DFT results

[GGA-PBE] MoNi (space group P4/mmm): density = 9.576 g/cm³, mean distance to the nearest neighbour = 2.554 Å, lattice constant a = 2.636 Å, lattice constant c = 11.57 Å, mean distance from the Ni site to its first shell of neighbours = 2.607 Å
[r2SCAN+rVV10] B3N2Sb (space group P-6m2): density = 3.514 g/cm³, mean distance to the nearest neighbour = 1.801 Å, lattice constant a = 3.120 Å, mean distance from the Sb site to its 3 nearest neighbours = 1.801 Å
[GGA-PBEsol] TlAlPAs (space group P3m1): density = 5.639 g/cm³, mean distance to the nearest neighbour = 2.492 Å, lattice constant a = 4.101 Å, lattice constant c = 6.819 Å, mean distance from the Tl site to its 4 nearest neighbours = 2.610 Å
[GGA-PBEsol] Ni₂CdO₄ (space group #227), spins alternating (001) planes: density = 6.487 g/cm³, mean distance to the nearest neighbour = 1.950 Å
[GGA-PBE] InPdLa (space group #189): density = 8.117 g/cm³, mean distance to the nearest neighbour = 2.981 Å, lattice constant a = 7.764 Å, lattice constant c = 4.234 Å, mean distance from the Pd site to its 9 nearest neighbours = 3.056 Å; vs measured: a = 7.738, c = 4.144 Å (hexagonal ZrNiAl-type, 300 K, powder XRD)
[GGA-PBE] SrGe₂SiS₅ (space group #8): density = 3.395 g/cm³, mean distance to the nearest neighbour = 2.386 Å, lattice constant a = 12.27 Å, lattice constant b = 5.422 Å, lattice constant c = 8.643 Å, β of the conventional cell = 134.2 °
[GGA-PBE] diamond cubic Si: density = 2.282 g/cm³, mean distance to the nearest neighbour = 2.368 Å, lattice constant a = 5.468 Å, shortest distance from Si to another atom = 2.368 Å; vs measured: density = 2.33 g/cm³ (bulk), a = 5.431 Å (α, cF8, 298 K)
[GGA-PBE] cinnabar HgTe (remark: doubtful): density = 8.138 g/cm³; vs measured: HgTe (F-43m): density = 8.17 g/cm³
[GGA-PBE] B2 AgLa: density = 7.294 g/cm³, mean distance to the nearest neighbour = 3.317 Å, lattice constant a = 3.830 Å, mean distance from the Ag site to its 8 nearest neighbours = 3.317 Å; vs measured: a = 3.78 Å (CsCl type, 298 K)
[GGA-PBEsol] LaAl2N3 (space group P-3m1): density = 5.868 g/cm³, mean distance to the nearest neighbour = 2.168 Å, lattice constant a = 3.125 Å, lattice constant c = 7.860 Å, mean distance from the Al site to its 6 nearest neighbours = 2.120 Å
[GGA-PBEsol] Sr4Te3Se (space group Pm-3m): density = 4.863 g/cm³, mean distance to the nearest neighbour = 3.261 Å, lattice constant a = 6.522 Å, mean distance from the Sr site to its 6 nearest neighbours = 3.261 Å
[GGA-PBEsol] Ge₁₃C₃ (space group #8): density = 5.548 g/cm³, mean distance to the nearest neighbour = 2.171 Å, lattice constant a = 12.17 Å, lattice constant b = 7.378 Å, lattice constant c = 8.914 Å, β of the conventional cell = 132.8 °
[r²SCAN] T1-phase NbNaO₃: density = 4.629 g/cm³, mean distance to the nearest neighbour = 2.073 Å, lattice constant a = 7.714 Å, lattice constant b = 7.802 Å, lattice constant c = 7.815 Å, shortest distance from Nb to another atom = 1.981 Å; vs measured: NbNaO3 (orthorhombic, Pbcm): density = 4.55 g/cm³
[GGA-PBE] AlIn5N6 (space group P31m): density = 6.311 g/cm³, mean distance to the nearest neighbour = 2.063 Å, lattice constant a = 6.065 Å, lattice constant c = 5.659 Å, mean distance from the In site to its 4 nearest neighbours = 2.185 Å
[GGA-PBEsol] WInO₃ (space group #221), +1.5% uniaxial strain along [001]: density = 9.188 g/cm³, mean distance to the nearest neighbour = 2.145 Å, shortest distance from In to its first shell of neighbours = 2.791 Å, longest distance from In to its first shell of neighbours = 2.817 Å, mean transverse strain = -0.345 %
[GGA-PBEsol] MoCoNiSi6 (space group P3m1): density = 5.166 g/cm³, mean distance to the nearest neighbour = 2.304 Å, lattice constant a = 3.682 Å, lattice constant c = 10.46 Å, mean distance from the Mo site to its 8 nearest neighbours = 2.579 Å